Q: What does BEEF-vdW give for Dy2S3 [Pnma]?
A: The formation energy per atom is -2.11 eV per atom.

Q: What does r2SCAN give for CsCl-type TiRu?
A: The formation energy per atom is -0.83 eV per atom.
Experiment gives it a formation enthalpy of -154 kJ/mol (calorimetry).

Task: estimate the revPBE+D3 result for BeAl₆O₁₀ [P2₁/c, No. 14].
Answer: formation energy per atom -2.94 eV per atom
In the lab, BeAl6O10 (phase not stated) shows a formation enthalpy of -1344.9 kcal/mol, or -3.4306 eV/atom (298 K).

Q: What does LDA give for olivine-type Cd2GeO4 [Pnma]?
A: The formation energy per atom is -1.61 eV per atom.